Computed values

crystal & symmetry & case & lab value & theory & remark & magnetic moment per atom [Bohr magnetons per atom] \\
\hline
ε-tetramanganese nitride & - & uniaxial [001] strain of +0.5% & unstrained Mn4N (Pm-3m): saturation moment per atom = 0.24 μB & r2SCAN+SOC & - & 2.82 \\
AgMnAlTe$_{3}$ & Cm & - & - & r²SCAN & not the ground state & 0.83 \\
ZrVS$_{4}$ & P2/m & - & - & DFT-LDA & - & 0.16 \\
MgHg$_{2}$MnTe$_{4}$ & P-4m2 & - & - & EV93 & not the ground state & 0.62 \\
MnFeSe$_{2}$ & P-4m2 & - & - & HSE & - & 1.75 \\
CoIn & Pm-3m & on the lattice of RhIn & - & HSE & - & 0.83 \\
cobalt metasilicate & Pmma & - & - & DFT-LDA & - & 0.60 \\
ZrFe4Au & F-43m & -1.5% biaxial strain in the (001) plane & - & BEEF-vdW & - & 1.40 \\
Fe$_{4}$CoGa & P4/mmm & - & - & DFT-LDA & - & 1.76 \\
Rb2MnI4 & I4/mmm & -1.5% biaxial strain in the (001) plane & - & r²SCAN & - & 0.00 \\
LiSmS$_{2}$ & R-3m & shear strain of +2.25% between the [0001] and [11-20] directions & - & r²SCAN & - & 1.25 \\
CoMn & Pm-3m & - & - & HSE & - & 2.86 \\
Ba2IrPdO6 & Fm-3m & - & - & r²SCAN & not the ground state & 0.49 \\
Pt$_{4}$Ni$_{6}$LiAu & I4/mmm & constrained to the Pt$_{4}$Pd$_{6}$LiAu lattice & - & HSE12s & - & 0.62 \\
HfTiV$_{4}$Mn$_{6}$ & I4/mmm & - & - & GGA-PBEsol & - & 0.08 \\
SrLaFe$_{2}$O$_{6}$ & Fm-3m & - & - & MS-PBEl & - & 0.72 \\
HfTi$_{2}$Li$_{3}$ & P4/mmm & - & - & r²SCAN & - & 0.33 \\
spinel nickel germanate & - & external pressure of 16 GPa & - & GGA-PBEsol & - & 0.57 \\
YTi2Mn3 & P4/mmm & - & - & PBEsol+U & - & 0.59 \\
Sr$_{4}$CoCuAg$_{2}$N$_{2}$ & I4/mmm & - & - & HSE & - & 0.15 \\
MoFeCoPb & F-43m & constrained to the CrFeCoPb lattice & - & PBEsol+SOC & - & 0.73 \\
LiFeF$_{6}$ & R-3 & constrained to the LiOsF$_{6}$ lattice & - & GGA-PBEsol & - & 0.38 \\
BaFeO$_{3}$ & Pm-3m & - & saturation moment per atom = 0.7 μB (cubic perovskite, powder, in a saturating field, magnetisation) & r²SCAN & - & 0.80 \\
Pr$_{2}$Zn$_{2}$Al$_{4}$SiGe & Amm2 & - & - & HSE & - & 0.44 \\